crystal	space group	system	theory	volume [Å³/atom]	observed
barium diazide	Fddd	-	r2SCAN-L	17	-
HgMg3O4	P-4m2	-	r2SCAN	13	-
Ga3NPBi	P1	-	HSE06	20	-
Sc3As2S	Immm	under an applied pressure of 15 GPa	HSE06	17	-
Sr2Lu2Cu2Se3S3	Cm	-	r2SCAN+SOC	22	-
ZrAuGa	F-43m	-	MS2	20	-
Mg3Hg2SSe4	R3m	-	r2SCAN+SOC	27	-
Mg2Sc2Ni	I4/mmm	+1% equibiaxial strain in (001)	MACE-MPA-0 (machine-learned potential)	21	-
TiAl3-type TaPd3	-	-	EAM (force field)	16	volume 15.01 Å³/atom (diffraction)
BaMgAu2Zn	I-4m2	-	MACE-MPA-0 (machine-learned potential)	25	-
TmAgTe2	P-421m	-	MACE-MPA-0 (machine-learned potential)	29	-
NaYRuH6	F-43m	-	vdW-DF-cx	9	-
LuInO3	Imma	-	MACE-MPA-0 (machine-learned potential)	13	-
Ga2SnTe	I-42d	-	r2SCAN+SOC	30	-
Mg2H2O3	P-3m1	-1% uniaxial deformation along [11-20]	r2SCAN+D3(BJ)-ATM	8	-
LaRu2GeP	I4mm	-1% equibiaxial strain in (001)	PBEsol	17	-